DFT results

orthorhombic ordered Hf₀.₈Ti₀.₂Si (Immm)
functional: PET-OMat-S (machine-learned potential)
remark: without LO-TO splitting
highest zone-center phonon frequency: 350 cm-1

B2 IrAl (Pm-3m), -3% uniaxial strain along [111]
functional: MACE-MPA-0 (machine-learned potential)
remark: without LO-TO splitting
highest zone-center phonon frequency: 317 cm-1

trigonal ordered AlAs₀.₅P₀.₅ (P3m1), +1.5% (101̄0) biaxial strain
functional: PBE+D3
remark: without LO-TO splitting
highest zone-center phonon frequency: 404 cm-1

rock-salt NaI, uniaxial [111] strain of -4.5%
functional: MACE-MPA-0 (machine-learned potential)
remark: without LO-TO splitting
highest zone-center phonon frequency: 105 cm-1
experiment: NaI (Fm-3m): highest zone-centre phonon = 115 cm⁻¹ (film, far-infrared transmission)

α-Sn
functional: LDA
remark: without LO-TO splitting
highest zone-center phonon frequency: 187 cm-1
experiment: Sn (alpha (diamond cubic), Fd-3m): highest zone-centre phonon = 196.7 cm⁻¹ (film, 300 K, Raman mapping)

InGaP2 (P-4m2), on the lattice of InGaAs2
functional: MACE-MPA-0 (machine-learned potential)
remark: without LO-TO splitting
highest zone-center phonon frequency: 290 cm-1
experiment: unstrained InGaP2 (alloy, F-43m): highest zone-centre phonon = 372 cm⁻¹ (infrared transmission)

trigonal ZrSiGe₂ (P3m1)
functional: PET-OMat-S (machine-learned potential)
remark: without LO-TO splitting
highest zone-center phonon frequency: 388 cm-1

trigonal SnCd₂Se₃ (P3̄m1)
functional: PBE
remark: without LO-TO splitting
highest zone-center phonon frequency: 155 cm-1

cubic PdCo₃Fe₄ (Im3̄m)
functional: PBEsol
remark: without LO-TO splitting
highest zone-center phonon frequency: 326 cm-1

tetragonal Na₆O₂BrI (P4/mmm)
functional: PBE
remark: without LO-TO splitting
highest zone-center phonon frequency: 363 cm-1

Mg6AuCu (P4/mmm)
functional: EAM (force field)
remark: without LO-TO splitting
highest zone-center phonon frequency: 309 cm-1

perovskite SnBaO₃
functional: PBEsol
remark: without LO-TO splitting
highest zone-center phonon frequency: 617 cm-1
experiment: highest zone-centre phonon = 723 cm⁻¹ (cubic perovskite, single crystal, LO3 mode, flux-grown, far-IR spectroscopy)

trigonal SnMgN₂ (P3m1), P = 12 GPa
functional: MACE-MPA-0 (machine-learned potential)
remark: without LO-TO splitting
highest zone-center phonon frequency: 674 cm-1

monoclinic ordered Mg₀.₅Zn₀.₅Cl₂ (P2/m), constrained to the MgCdCl₄ lattice
functional: PBE+D3(BJ)
remark: without LO-TO splitting
highest zone-center phonon frequency: 302 cm-1

orthorhombic InNiZr₂Zn (Cmmm)
functional: PET-OMat-S (machine-learned potential)
remark: without LO-TO splitting
highest zone-center phonon frequency: 246 cm-1

cubic ordered GaP₀.₂₅As₀.₇₅ (P4̄3m), constrained to the In₄PAs₃ lattice
functional: GFN1-xTB (tight binding)
remark: without LO-TO splitting
highest zone-center phonon frequency: 221 cm-1